| formula | symmetry | theory | formation energy [eV per atom] | experiment |
|---|---|---|---|---|
| orthoferrite SmFeO3 | Pnma | r²SCAN+D3 | -2.82 | formation enthalpy -1355 kJ/mol (298.15 K, solid-state electrochemical cells and DSC) |